First-principles data

When LiAlO<sub>2</sub> (lithium aluminate) in I-42d is calculated with MS-B86bl, the atomic volume is 10.4 Å^3/atom. Experimentally, LiAlO2 (P41212) has a volume of 10.52 Å³/atom (diffraction).
We ran PBEsol on MgHfF6 in Fm-3m and found that its VRH Poisson's ratio is 0.291, its polycrystalline P-wave velocity is 5.570 km s⁻¹, its v<sub>t</sub> (polycrystal) is 3.023 km s⁻¹ and its elastic Debye temperature θ<sub>D</sub> is 400.1 K.
We ran rev-vdW-DF2 on SiO<sub>2</sub> (silica) in P2<sub>1</sub>/c ((001) biaxial strain, ε = -1.6%) and found that its theoretical lowest direct band-gap energy E<sub>dir</sub> is 5.513 eV. As measured, unstrained SiO2 (P42/mnm) has an optical gap of 8.75 eV (single crystal, 290 K, optical absorption threshold).
When CdZn3TeSe3 in Pm is calculated with PBEsol, the atomic volume is 25.0 Å^3/atom.
We ran r2SCAN on GaKGe in P6<sub>3</sub>/mmc and found that its mass density is 3.602 g cm⁻³, its mean nearest-neighbor separation is 2.839 Å, its a-axis length is 4.219 Å, its unit-cell edge length c is 10.85 Å and its average Ge-site bond length (3 nearest neighbors) is 2.436 Å.
We ran PBEsol on PbTiO<sub>3</sub> (lead titanate) in P2<sub>1</sub>/m and found that its formation energy from the elements is -2.39 eV/atom. Experimentally, PbTiO3 (macedonite, P4mm) has a formation enthalpy of -1198.7 kJ/mol (298.15 K).
We ran optB86b-vdW on IrNiTa<sub>10</sub> in P-1 (remark: doubtful: it includes the strain energy of another functional's geometry) and found that its formation energy from the elements is -0.16 eV/atom.
When ordered BaSi<sub>0.5</sub>Ge<sub>0.5</sub>O<sub>3</sub> in P2<sub>1</sub> is calculated with rigid-ion Morse (force field) (remark: without LO-TO splitting), the ω<sub>max</sub>(Γ) is 954 1/cm.
We ran LDA on Ru5Ge2Si3 in P4/mmm (remark: doubtful: it includes the strain energy of another functional's geometry) and found that its formation energy from the elements is -0.50 eV/atom.
We ran PET-OMat-S (machine-learned potential) on SrMgMnPt2 in I-4m2 (remark: not the ground state) and found that its bulk modulus K is 79 GPa.
We ran HSE06 on Cu<sub>2</sub>SiS<sub>3</sub> in Cmc2<sub>1</sub> (-2% axial strain in the [100] direction) and found that its atomic volume is 17.7 Å^3/atom.
We ran MACE-MPA-0 (machine-learned potential) on NiCuRu<sub>2</sub> in Pmm2 and found that its formation energy from the elements is 0.13 eV/atom.
When GaIn<sub>2</sub>P<sub>2</sub>Sb in P3m1 is calculated with PBEsol (remark: without LO-TO splitting), the ω<sub>max</sub>(Γ) is 319 1/cm.
We ran vdW-DF2 on NaAgC2 in P4/mmm and found that its electron effective mass m* is 0.40 m₀.
We ran r2SCAN on W<sub>3</sub>B<sub>2</sub> in P4/mbm and found that its mass density is 16.59 g cm⁻³, its mean nearest-neighbor separation is 2.225 Å, its a-axis length is 6.031 Å, its unit-cell edge length c is 3.155 Å and its average first-shell bond length around the W site is 2.504 Å.
When SrSbS<sub>2</sub>Cl in C2/m is calculated with evGW0@r2SCAN, the theoretical lowest direct band-gap energy E<sub>dir</sub> is 2.833 eV.
When GaCo<sub>2</sub>Y<sub>3</sub> in P4/mmm ((001) biaxial strain, ε = -0.75%) is calculated with AM05, the electronic density of states near the Fermi level (within about 0.2 eV) is 0.613 states/eV per atom, the degree of spin polarisation around E<sub>F</sub> is 10.37 % and the maximum local spin moment is 0.649 Bohr magnetons.
We ran HSE06 on Al<sub>2</sub>InBN<sub>4</sub> in P-42m and found that its theoretical lowest direct band-gap energy E<sub>dir</sub> is 3.336 eV.
When Ca2V2O7 in P-1 is calculated with r2SCAN, the lowest zone-center optical phonon frequency (negative if imaginary) is 64.95 1/cm, the mean high-frequency relative permittivity is 3.774 and the n<sub>avg</sub> (long-wavelength limit, mean over directions) is 1.943.
We ran r2SCAN on RhNaS<sub>2</sub> in P-3m1 and found that its atomic volume is 17.8 Å^3/atom.
When AlGa<sub>4</sub>AuSb<sub>6</sub> in P3m1 is calculated with HSE06, the theoretical VBM–CBM gap is 0.00 eV.
We ran AM05 on hcp magnesium in P6<sub>3</sub>/mmc (-2.4% axial strain in the [11-20] direction) and found that its atomic volume is 22.4 Å^3/atom. In the lab, unstrained Mg (P63/mmc) shows a volume of 23.24 Å³/atom (diffraction).
We ran PBEsol on Sn<sub>2</sub>Sb<sub>2</sub>Te<sub>4</sub>Se in Cm and found that its theoretical VBM–CBM gap is 0.00 eV.
When perovskite potassium tantalate (+2% strain along the [111] axis, no transverse cell relaxation) is calculated with PBEsol, the strain energy per atom is 5.162 meV atom⁻¹ and the uniaxial stress (tension positive) is 6.445 GPa.